With r2SCAN meta-GGA, we obtain for sinoite (disilicon dinitride oxide) an atomic volume of 11.9 Å³ per atom. Measurements on it find a volume of 11.76 Å³/atom (diffraction).
With DFT (PBEsol), we obtain for Sr2TiMnO6 (space group P4/mmm) an atomic volume of 11.3 Å³ per atom.
Calculations on ordered Ge0.8Sn0.2 (space group Imm2, no. 44) with PET-MAD-S 1.6 (machine-learned potential) yield an atomic volume of 25.4 Å³ per atom.
With PET-OMat-S (machine-learned potential), we obtain for B2 ruthenium aluminide (space group Pm-3m, no. 221) an atomic volume of 13.6 Å³ per atom. In the lab, it shows a volume of 13.39 Å³/atom (diffraction).
Calculations on ordered Hf0.5Zr0.5O2 (space group I4_1/a, no. 88) with PET-MAD-S 1.6 (machine-learned potential) yield an atomic volume of 11.2 Å³ per atom.
Calculations on MgZnCd4O6 (space group Cm, no. 8) with DFT (PBE) yield an atomic volume of 15.2 Å³ per atom.
With SevenNet-0 (machine-learned potential), we obtain for Mg3AsSb (space group Pmm2) an atomic volume of 26.8 Å³ per atom.
With PBE+D3(BJ), we obtain for bismuth telluroiodide (space group P3m1, no. 156) an atomic volume of 37.1 Å³ per atom.
With PET-OMAD-S (machine-learned potential), we obtain for MgCdZnS3 (space group C2221) an atomic volume of 22.0 Å³ per atom.
Calculations on ordered Mg0.5Zn0.5SiN2 (space group Pc, no. 7) with DFT (PBE) yield an atomic volume of 10.7 Å³ per atom.
With revPBE, we obtain for GaInO3 (space group R3c, no. 161) an atomic volume of 11.7 Å³ per atom. In experiments on GaInO3 (P63/mmc), the volume is 11.42 Å³/atom (diffraction).
Calculations on ordered In0.25Ga0.25Al0.5N (space group Pm, no. 6) with PET-OMat-S (machine-learned potential) yield an atomic volume of 12.1 Å³ per atom.